DFT results

Q: What does r²SCAN give for Li$_{2}$MgSnS$_{4}$ [I$\bar{4}$]?
A: The V/N is 22.2 Å³ per atom.

Task: estimate the r2SCAN+D4 result for As2SSe2 [C2/m] (at 1 GPa).
Answer: V/N 22.8 Å³ per atom

Experimentally, NiO (Fm-3m) has a volume of 9.12 Å³/atom (diffraction).
Task: estimate the rev-vdW-DF2 result for NiO [I4/mmm] (magnetic configuration: parallel).
Answer: V/N 8.9 Å³ per atom

Q: What does r²SCAN give for SbAsTe$_{3}$ [Pm] (50% unlike-species pairs, Pm ordering)?
A: The theoretical density is 5.817 g/cc and the mean NN distance is 2.853 angstrom.